Calculated properties

At the BEEF-vdW level, RbCoC4O4 (space group I-4) (remark: doubtful: it includes the strain energy of another functional's geometry) shows a formation energy of -0.9 eV per atom.

At the LDA level, Nb2CSe2 (space group R-3m) (started as R-3m) (remark: doubtful: it includes the strain energy of another functional's geometry) shows a formation energy of -0.9 eV per atom.

According to HSE06, HfPt (space group Pmma) (remark: doubtful: it includes the strain energy of another functional's geometry) has a formation energy of -1.2 eV per atom. Experimentally, HfPt (Cmcm) has a formation enthalpy of -226 kJ/mol (experimental value quoted from Gachon et al.).

At the r2SCAN level, SiSSe (space group Pmm2) (remark: doubtful: it includes the strain energy of another functional's geometry) shows a formation energy of -0.6 eV per atom.

According to LDA, Li4Ga4Se7Te (space group P3m1) (remark: doubtful: it includes the strain energy of another functional's geometry) has a formation energy of -0.5 eV per atom.

At the RPA@r²SCAN level, TaN (space group P63/mmc) shows a formation energy of -0.9 eV per atom. When TaN (hexagonal) is measured, the formation enthalpy is -251 kJ/mol (298 K).

According to BEEF-vdW, MgSc3N (space group Cmmm) has a formation energy of -0.8 eV per atom.

At the PBEsol level, CsBrF6 (space group R-3m) shows a formation energy of -1.6 eV per atom.

According to MACE-MPA-0 (machine-learned potential), La2NiZn3 (space group Pmm2) has a formation energy of -0.4 eV per atom.

According to PBEsol, Sn2Ge3STe4 (space group C2/m) has a formation energy of -0.2 eV per atom.

According to LDA, AlGaS2Se (space group Cm) has a formation energy of -0.9 eV per atom.

According to SCAN+rVV10, SnGeSi8 (space group Imm2) has a formation energy of 0.1 eV per atom.

At the SevenNet-0 (machine-learned potential) level, RbPH (space group P1) (remark: doubtful: it relaxed to a cell whose proportions differ from the given one's by over 8%) shows a formation energy of -0.4 eV per atom.

According to PET-OMat-S (machine-learned potential), Zr3ScPt4Pd8 (space group I4/mmm) has a formation energy of -0.9 eV per atom.

According to MACE-MPA-0 (machine-learned potential), Y4HfPt5 (space group P4/mmm) has a formation energy of -1.2 eV per atom.

At the PBEsol level, Ta6PtAl (space group Pm-3) shows a formation energy of -0.3 eV per atom.